Simulation summary

r²SCAN run on monoclinic Li₄Ti₃O₈ (space group C2) finished: density = 3.57 g/cm³, energy above competing phases = 18 meV/atom, cohesive energy = 5.82 eV/atom
GGA-PBE run on orthorhombic ScVB₄ (space group Cmmm) finished: computed band gap = 0.00 eV
HSE run on trigonal KLu₂AuO₄ (space group P3̄m1) finished: computed least direct gap = 3.66 eV
r²SCAN run on cubic Cs₂PbHgF₆ (space group Fm3̄m) finished: shear modulus = 4 GPa, Young's modulus = 12 GPa
GGA-PBE run on cubic ReO3 (space group Pm-3m) finished: bulk modulus = 244 GPa [measured: bulk modulus 211 GPa (from measured elastic constants)]
r2SCAN+U run on NaMnF3 (space group Fddd) finished: density = 3.05 g/cm³, energy above competing phases = 50 meV/atom [measured: NaMnF3 (Pnma): density 3.508 g/cm³ (X-ray density)]
r²SCAN run on monoclinic CuTaF₈ (space group C2/m) finished: energy to give off F2 = 1.45 eV per molecule, mass that the first step gives off as F2 = 2.4 %
r2SCAN+rVV10 run on monoclinic TlBS₃ (space group P2₁/c) finished: volume = 21.1 Å³ per atom [measured: volume 21.44 Å³/atom (diffraction)]
DD-r2SCANH with spin-orbit coupling run on Cs2PdI4 (space group P4/mmm) finished: computed band gap = 2.93 eV
r2SCAN+rVV10 run on BaTi(BO3)2 (space group P63/m), no spin finished: computed band gap = 2.86 eV
HSE run on hexagonal Ac₃AgGeS₇ (space group P6₃) finished: net magnetic moment = 0.00 μB per atom
r²SCAN run on cubic TiMnFeAl (space group F4̄3m) finished: net magnetic moment = 1.02 μB per atom
r²SCAN run on triclinic Li₃Fe₃Sb₂O₁₂ (space group P1) (remark: the magnetic order is undecided) finished: net magnetic moment = 0.15 μB per atom
r²SCAN run on hexagonal GdRu₃Si₂ (space group P6/mmm) finished: density = 8.88 g/cm³, energy above competing phases = 104 meV/atom, cohesive energy = 6.06 eV/atom, states at Fermi level = 0.58 per eV per atom
GGA-PBE run on cubic Ca₇Al (space group Fm3̄m) finished: net magnetic moment = 0.00 μB per atom
r2SCAN+rVV10 run on orthorhombic Tl₂PdSe₂ (space group Cmc2₁) finished: volume = 26.5 Å³ per atom
HSE run on triclinic AgIn₃Te₅ (space group P1) finished: net magnetic moment = 0.00 μB per atom
r²SCAN run on hexagonal GdNi₃Be₂ (space group P6/mmm) finished: volume = 12.3 Å³ per atom
r²SCAN run on rhombohedral Li₄MgAs₂ (space group R3̄m) finished: net magnetic moment = 0.00 μB per atom
r2SCAN+rVV10 run on monoclinic Ni₂O(OH)₃ (space group Cm) finished: density = 4.48 g/cm³, energy above competing phases = 41 meV/atom, cohesive energy = 4.22 eV/atom, states at Fermi level = 0.20 per eV per atom
r2SCAN+rVV10 fit to orders, mean field run on orthorhombic CdCoTe₂ (space group Pmc2₁), transition: Néel finished: mean-field Néel temperature by the fit to orders = 486 K
r²SCAN run on tetragonal Li₃NiH₅ (space group P4/mmm) finished: net magnetic moment = 0.00 μB per atom
r²SCAN run on orthorhombic KMn₂Zn₂As₃ (space group Pmmm) finished: density = 4.81 g/cm³, cohesive energy = 2.84 eV/atom
r²SCAN run on orthorhombic Na₂Mn₄CdP₄ (space group Pmm2) finished: net magnetic moment = 0.00 μB per atom